Simulation summary

(100) TaNbO₅ surface (space group Pmn2₁, #31), 3.9 Å thick film; GGA-PBE; ionization potential: 6.8 eV
(101̄0) Li₂HCl surface (space group R3̄m, #166), 3.8 Å thick film; r²SCAN; ionization potential: 5.7 eV
Cd3SeTe2 (space group Imm2), (010) surface, 20.2 Å film; HSE06@PBE; ionization potential: 5.7 eV
(112̄0) Hg₂PBr surface (space group R3m, #160), 6.4 Å thick film; GGA-PBEsol; ionization potential: 5.7 eV
(112̄0) InAl₂P₃ surface (space group P3m1, #156), 7.9 Å thick film; GGA-PBEsol; ionization potential: 5.6 eV
(110) gallium monophosphide surface, 7.8 Å thick film; WC; ionization potential: 5.4 eV; vs lab value: ionisation energy 5.95 eV ((110) face)
CdSnS2 (space group R3m), sheet, 3 layers; PBEsol+D3(BJ) (remark: doubtful); ionization potential: 6.4 eV
(010) baddeleyite-type NbNO surface (space group P2₁/c, #14), 5.0 Å thick film; HSE06@PBE; ionization potential: 3.9 eV
CaCd2As2 (space group P-3m1), (11-20) surface, 4.5 Å film; PBE+D3; ionization potential: 4.7 eV
Ga5PAs4 (space group R3m), (11-20) surface, 6.0 Å film; revTPSS; ionization potential: 5.1 eV
(100) α-cristobalite silicon(IV) oxide surface, 5.0 Å thick film; PBE+D3; ionization potential: 8.8 eV; vs lab value: SiO2 (amorphous): ionisation energy 9.4 eV
SiGe (space group R-3m), (0001) surface, 19.2 Å film, hydrogen-capped; DFT-LDA; ionization potential: 4.6 eV
Hf₂Zr₂S₄Te₃Se, free-standing 2D crystal; HSEsol (remark: doubtful: the k-points may have missed a band edge, or a crossing of bands); ionization potential: 5.3 eV
CdP4 (space group P21/c), (010) surface, 10.2 Å film; HSE (remark: doubtful: the cells may differ in a second way, such as a distortion that only some of them made, so their differences needn't come from the stated change); ionization potential: 5.0 eV
CrGaS₂Br₂ (space group Pmm2, #25), free-standing 2D crystal, 2 layers thick; GGA-PBEsol; ionization potential: 5.8 eV
MoSSe (space group Pm, #6), free-standing 2D crystal, 1-layer; PBE0@PBE (remark: doubtful); ionization potential: 6.5 eV